Formula & Space group & Functional & Volume [Å³ per atom] & experiment \\
\hline
BiNbHTe & R3m & r2SCAN & 22 & - \\
Hg$_3$Sb$_2$F$_{12}$ & P-1, No. 2 & r2SCAN+D4 & 17 & - \\
Bi$_2$SnTe$_4$ (bismuth tin telluride) & R-3m, No. 166 & vdW-DF-cx & 33 & - \\
LaNiP & P63/mmc & r2SCAN & 19 & - \\
Lu$_2$Au$_3$Hg intermetallic & P4mm, No. 99 & r2SCAN & 20 & - \\
K$_2$NbP$_2$ (potassium niobium phosphide) & Ibam, No. 72 & r2SCAN+rVV10 & 29 & - \\
ScAl$_7$ intermetallic & Fm-3m, No. 225 & PBEsol & 17 & - \\
LiTi$_6$Nb$_3$O$_{20}$ (lithium titanium niobium oxide) & Cmm2, No. 35 & r2SCAN & 11 & - \\
Th$_4$Si$_3$ (thorium silicide) & I-43d, No. 220 & r2SCAN & 26 & - \\
NaLaRhH5 & P4/nmm & r2SCAN & 13 & - \\
LuPtSn intermetallic & Pnma, No. 62 & r2SCAN & 21 & - \\
BaBe$_2$Cl$_6$ (barium beryllium chloride) & P-1, No. 2 & r2SCAN+rVV10 & 23 & - \\
TlLuS$_2$ (thallium lutetium sulfide) & R-3m, No. 166 & r2SCAN & 25 & - \\
NaAu$_4$Zn$_2$ intermetallic & I4/mmm, No. 139 & r2SCAN & 18 & - \\
KSnSb (potassium tin antimonide) & R3m, No. 160 & r2SCAN+rVV10 & 36 & KSnSb (P63mc): volume = 35.89 Å³/atom (diffraction) \\
Bi$_4$Au$_2$O$_9$ (bismuth gold oxide) & P-42$_1$c, No. 114 & r2SCAN+rVV10 & 15 & Bi4Au2O9 (Pbca): volume = 15.05 Å³/atom (diffraction) \\
Mo2O6·H2O & Cmc21 & r2SCAN+rVV10 & 12 & - \\
Ba1 K1 Nb2 O6 & Fm-3m & r2SCAN & 13 & - \\
TaO$_2$I & Imm2, No. 44 & r2SCAN+rVV10 & 20 & - \\
PtSbSe & R3, No. 146 & r2SCAN & 22 & - \\
LaRh intermetallic & Pnma, No. 62 & PBEsol & 23 & - \\
NiAs-type VP & P63/mmc & r2SCAN+rVV10 & 14 & volume = 13.62 Å³/atom (diffraction) \\
Ir$_2$GaGe$_3$ (iridium gallium germanide) & Cm, No. 8 & r2SCAN & 17 & - \\
SrB$_2$S$_4$ & R-3, No. 148 & r2SCAN & 23 & volume = 21.93 Å³/atom (diffraction) \\
MgAu$_2$Al intermetallic & Fm-3m, No. 225 & r2SCAN & 17 & - \\
Rb$_4$K$_6$Tl$_5$Cl$_{15}$ (rubidium potassium thallium chloride) & Immm, No. 71 & r2SCAN+rVV10 & 32 & - \\
tetragonal HfH$_2$ & - & rev-vdW-DF2 & 9 & volume = 8.77 Å³/atom (diffraction) \\
LuAlTeO6 & P312 & r2SCAN+rVV10 & 11 & - \\
SeS$_2$ & R-3m, No. 166 & rev-vdW-DF2 & 21 & - \\
AgZnVO4 & I-4 & r2SCAN & 15 & - \\
LiMg$_4$BiSb$_2$ (lithium magnesium bismuth antimonide) & R-3m, No. 166 & r2SCAN & 26 & - \\
Cs$_3$Cd$_2$I$_2$Br$_5$ & I4/mmm, No. 139 & PBEsol & 37 & - \\